Calculated properties

Q: What does PET-OMat-S (machine-learned potential) give for YAlF₆ (Fm-3m) (+3% biaxial strain parallel to (001))?
A: The strain energy is 20.72 meV per atom and the mean in-plane normal stress in the tension-positive convention is 6.325 GPa.

Task: estimate the r²SCAN result for Hf3S (R-3c) (on the lattice of Ti3S).
Answer: lowest zone-center optical phonon frequency (negative if imaginary) 40.88 1/cm

Experiment gives unstrained ReO3 (Pm-3m) a band gap of 0 eV (a metal, no gap).
Task: estimate the HSE06 result for cubic ReO₃ ([111] axis strained uniaxially by +0.5%).
Answer: calculated band gap 0.00 eV

Task: estimate the HSE06 result for Ti₂ZrRh (P4/mmm).
Answer: DOS near E_F (about ±0.2 eV) 0.698 states/eV per atom, mean Fermi velocity ⟨v_F⟩ 3.245 10⁵ m/s, Voigt–Reuss–Hill shear modulus 51.00 GPa, Hill-averaged Young's modulus 136.7 GPa, C11 190.5 GPa and C12 153.0 GPa

Q: What does MACE-MPA-0 (machine-learned potential) give for TiCrC (P4/nmm)?
A: The maximum zone-centre phonon frequency ω_max of the modelled cell is 619.3 1/cm.

Task: estimate the HSE12s result for Y6BiO12 (R-3).
Answer: average volume per atom 13.7 Å^3/atom

Experiment gives Mg0.25Zn0.75O (alloy, wurtzite, P63mc) a band gap of 3.8 eV (film, 300 K, optical absorption).
Task: estimate the HSE06 result for MgZn₃O₄ (R3m).
Answer: calculated band gap 2.81 eV

Task: estimate the PBEsol result for Sc₂GeSb (R-3m) (remark: without LO-TO splitting).
Answer: highest-frequency Γ mode without LO–TO splitting 255 1/cm

Task: estimate the HSE06 result for AgCuAl₂ (R3m).
Answer: formation energy per atom -0.07 eV per atom

Task: estimate the PBEsol result for Al₂InGaN₄ (Amm2).
Answer: formation energy per atom -0.85 eV per atom

Q: What does PET-OMAD-S (machine-learned potential) give for Sn₄Ge₃PbSi₂ (R3m)?
A: The formation energy per atom is 0.17 eV per atom.

Task: estimate the PET-OMat-S (machine-learned potential) result for TiNbMo6 (P4/mmm).
Answer: compression modulus 223 GPa